DFT results

At the PET-OMAD-S (machine-learned potential) level, CsNa₂InCl₆ [R3] shows a bulk modulus B0 of 16 GPa. According to PET-OMAD-S (machine-learned potential), Pd₄Al₃ [Immm] has a G_Hill of 44.87 GPa, an E_VRH of 122.5 GPa, a maximum phonon frequency at Γ (simulation cell) of 347.1 cm^-1, a Poisson's ratio νH in the Hill approximation of 0.366, a polycrystalline P-wave velocity of 5.046 km/s and a polycrystalline transverse sound velocity of 2.322 km/s. At the PET-OMat-S (machine-learned potential) level, InGaNAs [Pmc2₁] shows a G_Hill of 36.28 GPa, an E_VRH of 94.87 GPa, a Poisson's ratio νH in the Hill approximation of 0.308, an empirical-model Hv of 5.478 GPa, a polycrystalline P-wave velocity of 4.722 km/s and a polycrystalline transverse sound velocity of 2.489 km/s. At the LDA level, Cs₄Na₃LiSe₄ [I4̄2m] shows a formation energy from the elements of -1.31 eV atom⁻¹. At the r²SCAN level, Y₆In₂GaP₃ [C2/m] (under biaxial strain of +1% in the (010) plane) shows an a-axis length of 6.861 Å, a lattice constant b of 11.68 Å, a c of 8.121 Å, a density of 4.921 g/cm3, an average nearest-neighbor distance ⟨dNN⟩ of 2.881 Å and a smallest first-neighbour distance of yttrium of 2.770 Å. According to HSE, Zn₂Ge₂P₃Sb [C2] (-1.2% strain applied along the [010] axis) has an a-axis length of 12.41 Å, a lattice constant b of 5.552 Å, a c of 5.683 Å, a density of 4.649 g/cm3, an average nearest-neighbor distance ⟨dNN⟩ of 2.382 Å and a smallest first-neighbour distance of antimony of 2.584 Å. At the GGA-PBEsol level, BeCdZn2S4 [R3m] shows a formation energy from the elements of -0.78 eV atom⁻¹. In experiments on unstrained KZn2BO3Cl2 (R32), a = 4.962, c = 26.386 Å (293 K, X-ray diffraction). According to HSE, KZn2BO3Cl2 [R32] (+1.5% biaxial strain in the (0001) plane) has an a-axis length of 5.031 Å, a c of 26.36 Å, a density of 2.583 g/cm3, an average nearest-neighbor distance ⟨dNN⟩ of 1.915 Å, a smallest first-neighbour distance of potassium of 3.238 Å and a largest K–ligand distance in the first coordination shell of 3.238 Å. At the DD-RSH-CAM+SOC level, Pb₃Ta₂O₈ [R3̄m] (fixed Ba₃Ta₂O₈ cell) shows a calculated minimum vertical band gap of 5.048 eV. At the r2SCAN+rVV10 level, MgScTiCSn [Pmmm] (+1.5% strain applied along the [010] axis) shows a density of states within about 0.2 eV of the Fermi energy of 0.552 states/eV per atom, a ΔE vs. the undeformed cell of 2.159 meV/atom and an axial stress under uniaxial loading (tensile positive) of 2.638 GPa. When Sr2GeSe4 (Ama2) is measured, the band gap is 2.0 eV (optical). According to GGA-PBEsol, Sr2GeSe4 [Ama2] has a calculated band gap of 1.66 eV. According to BLYP, C15 NbCo2 [Fd-3m] has a density of states within about 0.2 eV of the Fermi energy of 1.750 states/eV per atom. According to HSE, RuB2-type OsB₂ ((001) in-plane biaxial strain of +2%, no out-of-plane cell relaxation) has a density of states within about 0.2 eV of the Fermi energy of 0.133 states/eV per atom, a ΔE vs. the undeformed cell of 17.07 meV/atom and an average in-plane stress (tensile positive) of 14.41 GPa. At the r²SCAN level, Cd₂Zn₄S₃Se₃ [P3m1] (under biaxial strain of +1% in the (101̄0) plane) shows an atomic volume of 23.2 Å³ per atom. According to r²SCAN, BaAlGaTe₄ [P4̄2m] has an atomic volume of 35.9 Å³ per atom. At the HSEsol+SOC level, HfReSn₂S₈ [C2/m] shows an atomic volume of 22.1 Å³ per atom. According to PET-OMat-S (machine-learned potential), TiAl3-type Pd3In [I4/mmm] has an atomic volume of 16.4 Å³ per atom. At the optB86b-vdW level, Ga6SbAs5 [Cm] (remark: doubtful: the gap is so narrow that the bands may be crossed or inverted) shows a calculated minimum vertical band gap of 0.161 eV. At the r²SCAN level, BaPd2Zn2 [Fmmm] shows an atomic volume of 21.2 Å³ per atom. According to GGA-PBEsol, CuAl2-type AgIn₂ (under biaxial strain of -3% in the (001) plane) has a density of states within about 0.2 eV of the Fermi energy of 0.372 states/eV per atom and an average in-plane stress (tensile positive) of -3.631 GPa. At the HSE level, MgHfIrZn [F4̄3m] shows a density of states within about 0.2 eV of the Fermi energy of 0.454 states/eV per atom and a Fermi velocity averaged over the Fermi surface of 5.860 10⁵ m/s. According to MACE-MPA-0 (machine-learned potential), BaNb₂O₆ [C2/m] has a lowest zone-center optical phonon frequency (negative if imaginary) of 81.50 cm^-1. At the HSE level, Hf₂In₂N [R3̄m] (at a pressure of 12 GPa) shows a calculated band gap of 0.00 eV. According to GGA-PBEsol, SrCa₃Li₂ [P4mm] has a bulk modulus B0 of 16 GPa.